Calculated properties

CaF2 (P42/mnm) by PBE (remark: without LO-TO splitting) => highest optical phonon frequency at Γ 413 cm^-1; vs measured: CaF2 (fluorite, Fm-3m): highest zone-centre phonon 320 cm⁻¹ (Raman spectroscopy)
SnOS (P4/nmm) by LDA => density of states N(E) averaged over approximately E_F ± 0.2 eV 0.473 states/eV per atom
ordered Ge₀.₁₂₅Si₀.₈₇₅C (P3m1), -2.25% strain applied along the [0001] axis by PET-OMat-S (machine-learned potential) => cell volume per atom 10.5 A^3/atom
SnSi5C6 (P3m1), -4.5% uniaxial strain along [0001] by PBEsol => mean transverse normal strain 0.643 %
ordered AlSe₀.₆₂₅S₀.₃₇₅ (P3m1) by PET-OMat-S+D3(BJ) (machine-learned potential) => G_Hill 18.71 GPa, aggregate Young's modulus Y (VRH) 46.63 GPa, elastic stiffness constant C11 97.36 GPa, elastic stiffness constant C12 27.87 GPa, elastic stiffness constant C13 9.57 GPa, elastic stiffness constant C33 32.54 GPa
Mn₃NiSiO₇ (P6₃) by PBE+U => lattice constant a 7.963 angstrom, unit cell dimension c 4.832 angstrom
Yb₂SO (P4/mmm), +2% biaxial (001) strain at constant perpendicular cell length by MACE-MPA-0+D3(BJ) (machine-learned potential) => E_strained − E_unstrained 11.75 meV/atom, mean in-plane stress σ_∥ (positive = tensile) 5.021 GPa
ordered PbS₀.₅Se₀.₅ (R3̄m), -1% strain applied along the [11̄00] axis by PET-MAD-S 1.6 (machine-learned potential) => lowest zone-centre optic mode frequency (negative when imaginary) 45.78 cm^-1
MnFeCo₂Ni₄ (Pmm2) by PBEsol => density of states N(E) averaged over approximately E_F ± 0.2 eV 0.986 states/eV per atom, spin polarization near E_F -8.61 %, highest spin magnetic moment among all atomic sites 2.908 μB
ordered ZnS₀.₇₅Te₀.₂₅ (P3m1) by PET-MAD-S 1.6 (machine-learned potential) => bulk modulus K 66 GPa
AlN, isolated sheet, uniaxially strained by -0.8% along a shortest lattice vector by PBE => electron affinity χ 2.40 eV
Sb₂STe₂, isolated sheet by PW91 => calculated lowest direct bandgap 0.857 eV
ordered Hf₀.₅Zr₀.₅O₂ (P4̄m2), biaxially strained by +3% in the (001) plane by GW (G₀W₀@PBE) => calculated lowest direct bandgap 5.259 eV
VCo₃Si₄ (R3) by SevenNet-l3i5 (machine-learned potential) => cell volume per atom 11.7 A^3/atom
ordered In₀.₅Al₀.₅N (P4/mmm) by HSEsol => calculated bandgap 2.42 eV; vs measured: In0.5Al0.5N (alloy, wurtzite, P63mc): optical gap 2.56 eV (film, sputtered on sapphire, degenerate n-type 10^20-10^21 cm-3, Burstein-Moss shifted)
alpha-cristobalite SiO₂, under an applied pressure of 8 GPa by revPBE+D3 => cell volume per atom 10.7 A^3/atom; vs measured: SiO2 (P41212) at ambient pressure: volume 14.27 Å³/atom (296 K, diffraction)